PBE0 gives Sc4InN5 [Immm] (+2.4% uniaxial strain along [001], other dimensions held) a theoretical band gap of 2.27 eV.
MACE-MPA-0 (machine-learned potential) gives GeSi4C [P3m1] (biaxial ε_∥ = -2%, (0001) plane) an energy relative to the unstrained cell of 5.386 meV/atom and a mean in-plane stress, positive in tension of -2.424 GPa.
DFT-LDA predicts that 1T-NbSe2 [P-3m1] (-1% biaxial strain in the (0001) plane) has a density of states within about 0.2 eV of the Fermi level of 0.526 states/eV per atom and a mean Fermi velocity of 5.427 10⁵ m/s.
GGA-PBE predicts that alpha-lanthanum sesquisulfide (biaxial ε_∥ = +1.5%, (001) plane) has an energy relative to the unstrained cell of 4.254 meV/atom and a mean in-plane stress, positive in tension of 1.753 GPa.
r²SCAN gives Ge [P63/mmc] a lowest optical phonon at the zone centre (negative if imaginary) of -57.68 cm⁻¹.
DFT-LDA gives B2NP [P-6m2] (at 3 GPa) a theoretical band gap of 0.29 eV.
MACE-MPA-0 (machine-learned potential) gives Ba3HfTi2O9 [Amm2] a volume of 14.1 Å³ per atom.
GGA-PBE gives wurtzite aluminum nitride a theoretical band gap of 4.06 eV. Measurements on it find a band gap of 6.2 eV (wurtzite, 300 K, direct).
SevenNet-0 (machine-learned potential) predicts that Ti3Nb2Cr3N8 [Pm] has a bulk modulus of 188 GPa.
PBE+D3(BJ) gives trigonal selenium [P3_221] a volume of 24.4 Å³ per atom. Measurements on it find a volume of 27.10 Å³/atom (diffraction).
GGA-PBEsol gives rubidium tetrachlorocuprate [Cmce] (biaxial ε_∥ = -1%, (001) plane) a lattice constant a of 15.41 Å, a lattice constant b of 6.926 Å, a lattice constant c of 7.049 Å, a density of 3.323 g/cm³, a mean distance to the nearest neighbour of 2.568 Å and a shortest distance from Rb to its first shell of neighbours of 3.223 Å. When Rb2CuCl4 (Cmce) is measured, a = 15.54 Å (295 K, neutron powder diffraction, on the paper's own axes).
SevenNet-0+D3(BJ) (machine-learned potential) predicts that AsF5 [I4/m] (+0.8% biaxial strain in the (001) plane) has an energy relative to the unstrained cell of 0.105 meV/atom and a mean in-plane stress, positive in tension of 0.145 GPa.
GGA-PBEsol gives CaRuO2Se [P4/mmm] (at 15 GPa) (remark: doubtful) a net moment of 0.00 μB per atom.
GGA-PBEsol predicts that Pd2Ni6GeSi7 [Pm] (uniaxial strain ∥ [010]: -1.5%) has a longest distance from Ni to its first shell of neighbours of 2.855 Å and a mean transverse strain of 0.648 %.
GLLB-SC gives Na3AlP2 [C2/c] (biaxial ε_∥ = -1.5%, (001) plane) a theoretical smallest direct gap of 3.697 eV.
GGA-PBEsol gives Lu2InGaO6 [P-6m2] a shear modulus (Hill average) of 66.38 GPa, a Young's modulus (Hill average) of 176.2 GPa, an elastic constant C11 of 254.8 GPa, an elastic constant C12 of 135.5 GPa, an elastic constant C13 of 130.3 GPa and an elastic constant C33 of 233.4 GPa.